DFT results

* monoclinic Ti6CN5 (#12), +2% biaxial strain in the (100) plane: GFN1-xTB (tight binding) cell volume per atom 9.5 Å^3/atom
* CaAl2Si2-type BaCd2As2 (#164): PBE calculated band-gap energy 0.21 eV [expt.: band gap = 0.4 eV (CaAl2Si2-type trigonal, ceramic, four-probe electrical resistivity versus temperature)]
* Cr2F5 (C2/c), no spin: vdW-DF2 cell volume per atom 12.3 Å^3/atom [expt.: Cr2F5 (C2/c): volume = 12.87 Å³/atom (diffraction)]
* MgZrSb2 (R-3m): PBEsol mass density 6.003 g/cm³, avg. NN distance rNN 2.915 Å, a 4.030 Å, length of lattice vector c 21.18 Å, ⟨dNN⟩ (Sb site, 6-fold coordination) 2.921 Å
* monoclinic AuInS3 (#15): PBEsol ⟨dNN⟩ (In site, 5-fold coordination) 2.650 Å
* cubic Cu3Ni (#221): r²SCAN cell volume per atom 11.2 Å^3/atom
* Mo3Fe3Ga2C2 (P-4m2): r²SCAN magnetic moment per atom 0.63 μB/atom
* tetragonal MgGeZn2O4 (#111): PBEsol (remark: doubtful: it includes the strain energy of another functional's geometry) ΔHf -1.57 eV per atom
* α-gold monoselenide (#12), started as C2/m (form 2): LDA density of states within about 0.2 eV of the Fermi energy 0.172 states/eV per atom
* tetragonal MnFeCo3Ni3 (#115), +2% biaxial strain in the (001) plane, other dimensions held: PBE avg. NN distance rNN 2.519 Å, shortest Ni nearest-neighbour distance 2.509 Å, largest Ni–ligand distance in the first coordination shell 2.568 Å
* tetragonal MgTiO3 (magnesium metatitanate) (#99): PBE (remark: doubtful) CBM effective mass 1.01 m0
* CoPS4, sheet: HSE03 ionisation energy 6.40 eV
* Ni2MnIn (Fm-3m): r²SCAN magnetic moment per atom 1.22 μB/atom [expt.: saturation moment per atom = 1.1 μB]
* orthorhombic GeSi4C5 (#44): PBEsol ΔHf -0.14 eV per atom
* Hf2TiRuN4 (Pmmm), at 2 GPa: PBE a 3.156 Å, cell parameter along the b axis 4.434 Å, length of lattice vector c 6.155 Å, mass density 10.84 g/cm³, avg. NN distance rNN 2.181 Å, shortest Hf nearest-neighbour distance 2.181 Å
* orthorhombic Y2Mg3Zn5 (#38): PET-MAD-S 1.6 (machine-learned potential) (remark: without LO-TO splitting) highest optical phonon frequency at Γ 316 cm^-1